Simulation summary

rhombohedral BiFeO3 (#161) was studied in optB88-vdW, where its elastic constant C33 equals 142 GPa, its elastic constant C44 equals 35.5 GPa and its elastic constant C66 equals 44.8 GPa. Measurements on it find a C44 of 40 GPa (by acoustic pump-probe spectroscopy, on a single crystal).
Within rev-vdW-DF2, Sr (Fm-3m) is found to have an effective isotropic shear modulus μ of 7.20 GPa, a polycrystalline Young's modulus E of 18.1 GPa, an isotropic Poisson's ratio of 0.259, an elastic constant C11 of 15.3 GPa, an elastic constant C12 of 11.1 GPa and an elastic constant C13 of 11.1 GPa. As measured, it has a shear modulus of 6.2 GPa (α (fcc)), a Young's modulus of 15.7 GPa (α (A1), 298 K), a Poisson's ratio of 0.284, a C11 of 17 GPa (from measured phonon spectra) and a C12 of 12.04 GPa (from measured phonon spectra).
Within HSE06+D3, AlH3 (#167) is found to have a formation energy of 0.0 eV atom⁻¹. Measurements on it find a formation enthalpy of -12 kJ/mol (298 K, calorimetry).
K2AgIn3Se6 (C2/c) was studied in SCAN, where its formation energy equals -0.9 eV atom⁻¹.
CsCuS3Zr (#63) was studied in vdW-DF-cx, where its formation energy equals -1.4 eV atom⁻¹.
Ni2P (P-62m) was studied in PET-OMATPES (a learned potential that was trained on r²SCAN), at its own relaxed structure and not DFT's, where its average volume per atom equals 11 Å3/atom. Experimentally, it has a volume of 11.17 Å³/atom (diffraction).
Within rev-vdW-DF2, CsCl-type CsI (#221) is found to have a frequency of the q = 0 transverse optical mode of 62.9 cm^-1. As measured, it has a zone-centre TO phonon of 63.7 cm⁻¹ (CsCl structure, 298 K, inelastic neutron scattering).
Within optB88-vdW, AgBiBr6Cs2 double perovskite is found to have a formation energy of -1.2 eV atom⁻¹.
Cs2Hg3I8 (#8) (r2SCAN+rVV10 optimized structure) was studied in TASK, where its calculated minimum direct band gap equals 2.56 eV.
Within HSE, Ir2S3 (Pbcn) is found to have a calculated band gap of 1.8 eV.
Within r²SCAN0, eitelite C2MgNa2O6 is found to have an effective isotropic shear modulus μ of 43.6 GPa, a polycrystalline Young's modulus E of 110 GPa, an isotropic Poisson's ratio of 0.268, an elastic constant C11 of 194 GPa, an elastic constant C12 of 50.7 GPa and an elastic constant C13 of 35.0 GPa.
Ni3S2 (#155) was studied in revPBE+D3 (remark: D3 may have made this false), where its cell parameter a equals 5.637 Å and its cell parameter along the c axis equals 6.996 Å. Measurements on it find a = 5.746, c = 7.134 Å (heazelwoodite, rhombohedral).